{"formula": "zinc-blende InSb", "sg": "F-43m", "case": "on the r2SCAN+rVV10 structure", "xc": "DD-RSH-CAM", "remark": "without spin–orbit coupling, which may invert its bands", "theoretical band-gap energy [eV]": 0.4, "experiment": "band gap = 0.17 eV (298 K, direct)"}
{"formula": "pyrochlore Y2Ti2O7", "sg": "Fd-3m, cubic", "xc": "optB86b-vdW", "elastic stiffness coefficient c33 [GPa]": 345, "elastic stiffness coefficient c44 [GPa]": 100, "elastic stiffness coefficient c66 [GPa]": 100, "experiment": "C44 = 97.2 GPa (at room temperature, by resonant ultrasound spectroscopy, on a single crystal)"}
{"formula": "cubic NiSe2", "xc": "PET-OMATPES (a learned potential that was trained on r2SCAN), at its own relaxed structure and not DFT's", "formation energy [eV atom⁻¹]": -0.3, "experiment": "formation enthalpy = -108.78 kJ/mol, or -0.37582 eV/atom"}
{"formula": "CaSiN2", "sg": "Pbca", "xc": "LAK", "a [Å]": 5.146, "lattice parameter b [Å]": 10.237, "lattice constant c [Å]": 14.794, "experiment": "a = 5.123, b = 10.207, c = 14.823 Å (150 K, diffraction, on the paper's own axes)"}
{"formula": "rock-salt SnTe", "case": "at the r2SCAN+rVV10 geometry", "xc": "HISS", "theoretical band-gap energy [eV]": 0.3, "experiment": "band gap = 0.3 eV (rock-salt, 0 K, direct)"}
{"formula": "LuAg2", "sg": "I4/mmm", "xc": "revPBE+D3", "formation energy [eV atom⁻¹]": -0.3}
{"formula": "Heusler Ni2TiGa", "sg": "Fm-3m", "xc": "r2SCAN+D3", "formation energy [eV atom⁻¹]": -0.6, "experiment": "formation enthalpy = -170 kJ/mol (298 K, direct reaction calorimetry)"}
{"formula": "Rb4Ge(P2S6)2", "sg": "C2/c, monoclinic", "xc": "r2SCAN0", "a [Å]": 12.498, "lattice parameter b [Å]": 8.193, "lattice constant c [Å]": 23.751, "unit-cell angle β [deg]": 101.08}
{"formula": "K2AgVS4", "sg": "Fddd", "xc": "HSEsol", "a [Å]": 5.736, "lattice parameter b [Å]": 12.913, "lattice constant c [Å]": 22.060, "experiment": "a = 5.807, b = 12.939, c = 22.296 Å (diffraction, on the paper's own axes)"}
{"formula": "KPb2Cl5", "sg": "P21/c", "xc": "r2SCAN+D4", "remark": "it relaxed far from the starting structure", "B_0 [GPa]": 27}
{"formula": "rock-salt MgS", "xc": "OFR2", "elastic stiffness coefficient c33 [GPa]": 160, "elastic stiffness coefficient c44 [GPa]": 57.6, "elastic stiffness coefficient c66 [GPa]": 57.6}
{"formula": "zinc-blende CdTe", "xc": "PBE0", "elastic stiffness coefficient c33 [GPa]": 51.8, "elastic stiffness coefficient c44 [GPa]": 21.3, "elastic stiffness coefficient c66 [GPa]": 21.3, "experiment": "C44 = 20.44 GPa (single crystal, 293 K, ultrasonic)"}
{"formula": "MnGeP2", "sg": "I-42d", "xc": "HSEsol", "volume per atom [Å³ per atom]": 21}
{"formula": "AgAlTe2", "sg": "I-42d, tetragonal", "xc": "DFT-HSE06", "formation energy [eV atom⁻¹]": -0.5}
{"formula": "C15 GdFe2", "sg": "Fd-3m", "xc": "revPBE", "a [Å]": 7.395, "experiment": "a = 7.4 Å (C15 Laves (MgCu2 type))"}
{"formula": "InPS4", "sg": "I-4, tetragonal", "xc": "r2SCAN0", "formation energy [eV atom⁻¹]": -0.5}
{"formula": "pyrite FeS2", "sg": "Pa-3, cubic", "xc": "r2SCANh", "net magnetic moment μ [μB/atom]": 0.0}
{"formula": "Ni3Si", "sg": "Pm-3m, cubic", "xc": "revTPSS", "B_0 [GPa]": 252}
{"formula": "orthorhombic PrScO3", "xc": "DFT (LDA)", "static dielectric constant ε_0": 24, "experiment": "PrScO3 (Pnma): static permittivity = 29 (film, along b, microwave microscopy)"}
{"formula": "MnP-type IrSi", "sg": "Pnma, orthorhombic", "xc": "BEEF-vdW", "volume per atom [Å³ per atom]": 14, "experiment": "volume = 13.99 Å³/atom (diffraction)"}
{"formula": "K2EuSiSe5", "sg": "P21/c, monoclinic", "xc": "r2SCAN0", "formation energy [eV atom⁻¹]": -1.3}
{"formula": "cubic Na2MoO4", "xc": "DFT-PBEsol", "static dielectric constant ε_0": 6, "experiment": "static permittivity = 4.1 (α, ceramic, at 13.394 GHz, sintered at 660 °C)"}
{"formula": "Heusler Co2FeGe", "xc": "PBE+D3", "a [Å]": 5.678, "experiment": "a = 5.743 Å"}
{"formula": "Li2SiO3", "sg": "Cmc21, orthorhombic", "xc": "DFT (LDA)", "formation energy [eV atom⁻¹]": -2.8, "experiment": "formation enthalpy = -1648.1 kJ/mol (298 K)"}
{"formula": "zircon-type LuPO4", "xc": "r2SCAN0", "volume per atom [Å³ per atom]": 11, "experiment": "volume = 11.44 Å³/atom (298 K, diffraction)"}
{"formula": "BaMn2As2", "sg": "I4/mmm, tetragonal", "xc": "PBE0", "spin moment of manganese [μB]": 4.24, "experiment": "ordered moment = 3.9 μB (ThCr2Si2 type, for Mn)"}
{"formula": "greenockite (CdS)", "xc": "r2SCAN0", "a [Å]": 4.151, "lattice constant c [Å]": 6.736, "experiment": "a = 4.137, c = 6.717 Å (wurtzite)"}
{"formula": "spodumene (LiAlSi2O6)", "xc": "DFT (LDA)", "elastic stiffness coefficient c33 [GPa]": 274, "elastic stiffness coefficient c44 [GPa]": 97.7, "elastic stiffness coefficient c66 [GPa]": 88.0}
{"formula": "α-MnMoO4", "sg": "C2/m", "xc": "BEEF-vdW, with its ensemble's spread", "formation energy [eV atom⁻¹]": -1.9, "experiment": "formation enthalpy = -1192 kJ/mol (298 K)"}
{"formula": "C14 TiCr2", "sg": "P63/mmc, hexagonal", "xc": "rVV10", "net magnetic moment μ [μB/atom]": 0.0}
{"formula": "ZrSeS", "sg": "P3m1, trigonal", "xc": "DFT (LDA)", "formation energy [eV atom⁻¹]": -1.5}
{"formula": "CsLu7S11", "sg": "Cmce, orthorhombic", "xc": "rev-vdW-DF2", "a [Å]": 15.147, "lattice parameter b [Å]": 13.303, "lattice constant c [Å]": 18.697, "experiment": "a = 15.228, b = 13.357, c = 18.777 Å (293 K, diffraction, on the paper's own axes)"}